Simulation summary

According to PBEsol+DMFT, CrAl12 (Im-3) has a largest persistent d-electron local moment in the paramagnet of 0.325 Bohr magnetons, a largest instantaneous d-shell magnetic moment of 1.979 Bohr magnetons and an effective mass enhancement of 1.086.
At the HSE06 level, triclinic Cr2VNb2N5 (P-1) (P-1 ordered phase) shows a theoretical E_gap of 0.00 eV.
According to PET-OMat-S (machine-learned potential), rhombohedral FeZnGe2O6 (R3) (remark: without LO-TO splitting) has a maximum zone-center phonon frequency (no LO-TO splitting) of 652 cm⁻¹.
According to PBEsol, trigonal NbW4Si3C8 (P3m1) has a cell volume per atom of 11.9 A^3/atom.
At the r²SCAN level, tetragonal Zr5Ni2Rh (P-4m2) shows an electronic density of states near the Fermi level (within about 0.2 eV) of 0.845 states/eV per atom.
According to PET-OMAD-S (machine-learned potential), GaAl5P5As (P3m1) has a frequency of the lowest Γ-point optical mode (negative values denote imaginary frequencies) of 52.99 cm⁻¹.
At the r²SCAN level, Sr4Hf3TiO11 (Pm) shows a lattice parameter a of 5.741 Å, a unit-cell edge length b of 5.728 Å, a lattice parameter c of 8.127 Å, a theoretical density of 6.896 g cm⁻³, a mean distance to the closest neighbouring atom of 2.130 Å and an interaxial angle β in the conventional cell of 90.57 degrees.
At the PET-OMat-S (machine-learned potential) level, Ta4Ga3Al (Pmm2) shows a G_VRH of 61.56 GPa, an isotropic Young's modulus in the Voigt–Reuss–Hill (VRH) scheme of 163.4 GPa, a ν_VRH of 0.327, a longitudinal sound velocity v_l (polycrystalline) of 4.469 km/s, a polycrystalline transverse sound velocity of 2.264 km/s and a Debye temperature Θ_D from the average sound velocity of 296.2 K.
According to r²SCAN, orthorhombic CaVO3 (Pnma) (at 4 GPa) has an electronic density of states near the Fermi level (within about 0.4 eV) of 0.362 states/eV per atom, a spin polarisation near the Fermi level of 90.11 % and a largest single-site spin moment (m_max) of 1.015 Bohr magnetons.
According to vdW-DF-C09, tetragonal BaMgTe2 (P4/mmm) has a formation energy per atom of -1.19 eV atom⁻¹.
At the MACE-MPA-0 (machine-learned potential) level, Nb2TiGeC4 (P3m1) shows a formation energy per atom of 0.07 eV atom⁻¹.
According to HSE06, Co3Al2B2 (Cmmm) has a theoretical E_gap of 0.00 eV.
According to HSE06, monoclinic Ag4Sn (C2/m) ((100) plane strained biaxially by +3.6%, remaining dimensions unchanged) has a theoretical E_gap of 0.00 eV.
At the PET-MAD-S 1.6+D3(BJ) (machine-learned potential) level, monoclinic BiSeI (P21/m) shows a cell volume per atom of 35.3 A^3/atom. As measured, BiSeI (Pnma) has a volume of 32.34 Å³/atom (293 K, diffraction).
According to LDA, tetragonal LuIrFeB2 (I-4m2) has a cell volume per atom of 11.5 A^3/atom.
At the r²SCAN level, rhombohedral PdCo3Ni3 (R3m) shows a total magnetic moment per atom of 1.16 Bohr magnetons per atom.
According to r²SCAN, tetragonal PtMn (P4/mmm) (+1% biaxial strain parallel to (100)) has a total magnetic moment per atom of 0.00 Bohr magnetons per atom.
According to SevenNet-0 (machine-learned potential), Hg4Se3S (P-43m) has a formation energy per atom of -0.19 eV atom⁻¹.
At the r2SCAN+D3(BJ) level, triclinic C18H10Cl2O2S2 (P-1) (external pressure of 3 GPa) shows a cell volume per atom of 9.6 A^3/atom. When C18H10Cl2O2S2 (P-1) at ambient pressure is measured, the volume is 11.20 Å³/atom (130 K, diffraction).
According to r2SCAN+D3(BJ)-ATM, monoclinic ordered Mg0.25Zn0.75Se (Cc) has a formation energy per atom of -0.98 eV atom⁻¹.
At the PET-OMAD-S+D3(BJ) (machine-learned potential) level, Mg2Cd2ZnS5 (P1) (P1 order with 55% unlike pairs) shows a total-energy difference E − E(ordered Cm) of -1.271 meV atom⁻¹.
According to r²SCAN, orthorhombic Ru2PdNi3GeSi2 (Amm2) (Amm2 chemical order, 67% hetero-pairs) has a cell volume per atom of 12.4 A^3/atom.
According to r²SCAN, rhombohedral SbGa4NAs4 (R3m) has a theoretical density of 5.504 g cm⁻³, a mean distance to the closest neighbouring atom of 2.345 Å, a lattice parameter a of 4.011 Å, a lattice parameter c of 46.40 Å and an average Sb-site bond length (3 nearest neighbors) of 2.323 Å.
At the r²SCAN level, antifluorite K2OsBr6 (+1% [111] uniaxial strain) shows an electronic density of states near the Fermi level (within about 0.2 eV) of 0.586 states/eV per atom, a spin polarisation near the Fermi level of -100 %, a largest single-site spin moment (m_max) of 1.520 Bohr magnetons, an E(ε) − E(0) of 0.212 meV atom⁻¹ and a stress along the uniaxial loading direction (positive for tension) of 0.239 GPa.